Benchmark for KH3F4 (R-3c)

Volume
- calculated, PBE: 12.96 Å³/atom
- calculated, r2SCAN: 11.48 Å³/atom
- calculated, r2SCAN+rVV10: 11.07 Å³/atom
- measured: 11.86 Å³/atom (diffraction)

Lattice constant c
- calculated, PBE: 12.9 Å
- measured: 11.818 Å (diffraction)

Formation energy
- calculated, PBE: -1.978 eV/atom
- calculated, r2SCAN: -2.083 eV/atom
- calculated, r2SCAN+rVV10: -2.114 eV/atom
- measured: -1577 kJ/mol, or -2.043 eV/atom (formation enthalpy, 298.15 K, National Bureau of Standards evaluated thermochemical data)